Task: estimate the GGA-PBEsol result for α-quartz BeF2 (P3121) ((0001) plane strained biaxially by -0.75%).
Answer: static ε_r 3.5

Task: estimate the PET-OMat-S+D3(BJ) (machine-learned potential) result for InGaSeTe (P-6m2).
Answer: cell volume per atom 29.7 Å³ per atom

Task: estimate the PET-OMat-S (machine-learned potential) result for a sheet of MoVS3Te (-1.2% biaxial strain in its plane).
Answer: E(ε) − E(0) 3.429 meV atom⁻¹ and avg. in-plane σ_2D (tension > 0) -1.506 N/m

Task: estimate the GGA-PBEsol result for Zn2InSc3O8 (R-3m).
Answer: formation enthalpy -2.63 eV/atom

Task: estimate the r²SCAN result for SnCdGe2N4 (Cm).
Answer: electron effective mass 0.45 mₑ

Q: What does GGA-PBE give for antiperovskite ZnCo3N?
A: The mean nearest-neighbour distance is 2.027 Å, the a-axis lattice constant is 3.743 Å and the average Co-site bond length (2 nearest neighbors) is 1.872 Å.
As measured, it has a = 3.764 Å.

Q: What does HSE06@PBE give for M-YTaO4 (C2/c)?
A: The calculated VBM–CBM gap is 5.89 eV.
In experiments on it, the band gap is 5.0 eV (transmittance).

Q: What does GGA-PBEsol give for BeCu2 (Fd-3m) (remark: without LO-TO splitting)?
A: The maximum zone-center phonon frequency (no LO-TO splitting) is 439 1/cm.